{"compound": "tetragonal Cu4Sc2Lu2O4SeS3", "space_group": "I4mm, No. 107", "method": "r2SCAN meta-GGA", "volume per atom [Å^3/atom]": 14.5}
{"compound": "monoclinic Sb4CuNiC2S4", "space_group": "Cm, No. 8", "method": "PET-OMat-S (machine-learned potential)", "volume per atom [Å^3/atom]": 19.0}
{"compound": "monoclinic Cd2P3I", "space_group": "C2/c, No. 15", "method": "GGA-PBEsol", "volume per atom [Å^3/atom]": 23.3, "observed": "Cd2P3I (Cc): volume = 23.74 Å³/atom (diffraction)"}
{"compound": "monoclinic potassium gold copper arsenide K4AuCuAs2", "space_group": "C2/m, No. 12", "method": "HSE06 hybrid DFT", "volume per atom [Å^3/atom]": 29.1}
{"compound": "trigonal Ba2Zn6In intermetallic", "space_group": "P-3m1, No. 164", "method": "DFT-LDA", "volume per atom [Å^3/atom]": 20.8}
{"compound": "cubic CdLiRbCsF6", "space_group": "F-43m, No. 216", "method": "GGA-PBEsol", "volume per atom [Å^3/atom]": 15.5}
{"compound": "monoclinic MoWSnSe3S3", "space_group": "Cm, No. 8", "method": "r2SCAN+D3(BJ)", "volume per atom [Å^3/atom]": 21.2}
{"compound": "triclinic In4Ag4Se3S5", "space_group": "P1, No. 1", "method": "r2SCAN meta-GGA", "volume per atom [Å^3/atom]": 25.8}